Calculated properties

DFT (PBEsol) run on Os4GeSi3 (R3), -1.5% biaxial strain in the (11-20) plane (remark: doubtful: the k-points may have missed a band edge, or a crossing of bands) finished: mean electron mass = 2.43 m_e
hybrid DFT (HSE06) run on Ta3VO10 (Pm), at 5 GPa finished: theoretical smallest direct gap = 3.196 eV
DFT (PBE) run on MgZn2O3 (P3m1) finished: hole mass (harmonic mean over directions) = 0.862 m_e
rVV10 run on Cu2Te (Fm-3m) (remark: doubtful) finished: density of states within about 0.2 eV of the Fermi level = 0.075 states/eV per atom
PET-OMAD-S (machine-learned potential) run on Cs2NaYCl6 (Fm-3m), at 0.5 GPa finished: volume = 29.6 Å³/atom; vs lab value: Cs2NaYCl6 (Fm-3m) at ambient pressure: volume 30.97 Å³/atom (diffraction)
DFT (PBEsol) run on Al7P3As2Sb2 (R3m) finished: elastic Debye temperature = 383.8 K
DFT (r2SCAN) run on hexagonal MoP, +1.6% uniaxial strain along [11-20] finished: density of states within about 0.2 eV of the Fermi level = 0.395 states/eV per atom, mean Fermi velocity = 6.152 10⁵ m/s
DFT (PBEsol) run on MgZnO2 (R-3m) finished: volume = 9.5 Å³/atom
DFT (r2SCAN) run on CdHg2Zn2Te5 (Imm2), +2.25% uniaxial strain along [100], other dimensions held finished: energy relative to the unstrained cell = 3.495 meV/atom, uniaxial stress, positive in tension = 1.508 GPa
SevenNet-l3i5 (machine-learned potential) run on HfSnSi4Ge6 (C222) finished: bulk modulus = 71 GPa
bond-order (force field) run on CdZnTe2 (R3m), +2% biaxial strain in the (0001) plane finished: volume = 31.5 Å³/atom
GFN1-xTB (tight binding) run on Sn2Ge3Si3 (Cm) finished: bulk modulus = 74 GPa
DFT (r2SCAN) run on Ca3Mn2O7 (Cmcm), -3.6% biaxial strain in the (001) plane finished: net moment = 0.50 μB/atom
DFT (PBE) run on RbGeBrI2 (Cm), +3.6% uniaxial strain along [001], other dimensions held finished: theoretical band gap = 1.50 eV
PBE+U run on GdLa2Cd2As6 (C2/m) finished: net moment = 0.00 μB/atom
DFT (r2SCAN) run on ReSeTe, sheet (remark: doubtful) finished: work function = 4.23 eV